{"compound": "Dy2O2S", "space_group": "No. 164", "method": "HSE", "remark": "4f levels left out", "calculated band gap [eV]": 4.10}
{"compound": "RaSr2TeO6", "space_group": "I-4", "method": "r²SCAN", "volume [Å³ per atom]": 15.7}
{"compound": "Ba3Er4O9", "space_group": "No. 146", "measured": "volume 16.76 Å³/atom (diffraction)", "method": "HSE", "volume [Å³ per atom]": 16.5}
{"compound": "DyRhSn", "space_group": "No. 189", "method": "GGA-PBE", "energy of formation [eV per atom]": -0.89}
{"compound": "CuRb2S4Ta", "space_group": "No. 70", "method": "an optimally tuned hybrid (PBE-based)", "tuned share of exact exchange at short range [%]": 29.0, "spread of the Wannier function that it's tuned on [Å²]": 2.26}
{"compound": "Al2CaO7Sb2", "space_group": "No. 155", "method": "HSE", "calculated least direct gap [eV]": 4.64}
{"compound": "Bi2MgNi2Zr", "space_group": "No. 115", "method": "r²SCAN", "net moment [μB per atom]": 0.00}
{"compound": "CeMnSi2", "space_group": "No. 63", "measured": "ordered moment 2.24 μB (for Mn, 2 K, neutron powder diffraction), saturation moment per atom 0.5 μB (powder, 4.2 K, magnetisation extrapolated to infinite field)", "method": "r²SCAN", "largest atomic moment [μB]": 3.41, "magnetisation [T]": 0.00, "size of the spin polarisation at Fermi level [%]": 0.0, "lead of parallel spins over the best other order [meV per magnetic atom]": -71}
{"compound": "La3N5Re", "space_group": "No. 140", "method": "r²SCAN", "density [g/cm³]": 7.96, "cohesive energy [eV/atom]": 6.09, "states at Fermi level [per eV per atom]": 0.132}
{"compound": "Ba4Nb5O11", "space_group": "P4/mmm", "method": "r²SCAN", "density [g/cm³]": 6.52, "energy above competing phases [meV/atom]": 48, "cohesive energy [eV/atom]": 6.39, "states at Fermi level [per eV per atom]": 0.14}
{"compound": "CrO6RuSr2", "space_group": "No. 36", "method": "PBE+U", "density [g/cm³]": 5.52}
{"compound": "calcite-type BGaO3", "space_group": "No. 167", "method": "G0W0@r²SCAN, before the exciton", "calculated band gap by G0W0, before the exciton [eV]": 7.26}